Computed values

Q: What does r²SCAN give for Rb2Sn2O3 [R-3m] (remark: without LO-TO splitting)?
A: The highest-frequency Γ mode without LO–TO splitting is 696 cm^-1.

Task: estimate the PET-OMat-S (machine-learned potential) result for Cu2MgMn3O8 [R-3m] (remark: without LO-TO splitting).
Answer: highest-frequency Γ mode without LO–TO splitting 570 cm^-1

Task: estimate the r²SCAN result for ZrZn3 [Fm-3m] (remark: without LO-TO splitting).
Answer: highest-frequency Γ mode without LO–TO splitting 214 cm^-1

Q: What does PET-OMat-S (machine-learned potential) give for HfVO4 [Cm] (remark: without LO-TO splitting)?
A: The highest-frequency Γ mode without LO–TO splitting is 860 cm^-1.

Q: What does GGA-PBEsol give for CSi3 [P-4m2] (remark: without LO-TO splitting)?
A: The highest-frequency Γ mode without LO–TO splitting is 622 cm^-1.

Task: estimate the GGA-PBEsol result for KSn2AsBr2 [P-6m2] (+3.6% shear strain between [0001] and [11-20]) (remark: without LO-TO splitting).
Answer: highest-frequency Γ mode without LO–TO splitting 162 cm^-1

Experiment gives unstrained SnO2 (rutile, P42/mnm) a highest zone-centre phonon of 779.5 cm⁻¹ (powder, 80 K, Raman spectroscopy).
Q: What does rigid-ion Morse (force field) give for rutile tin(IV) oxide (+2% strain along the [001] axis, no transverse cell relaxation) (remark: without LO-TO splitting)?
A: The highest-frequency Γ mode without LO–TO splitting is 838 cm^-1.

Q: What does GGA-PBEsol give for TaVN2 [P-6m2] (-1% isotropic strain within the (0001) plane) (remark: without LO-TO splitting)?
A: The highest-frequency Γ mode without LO–TO splitting is 664 cm^-1.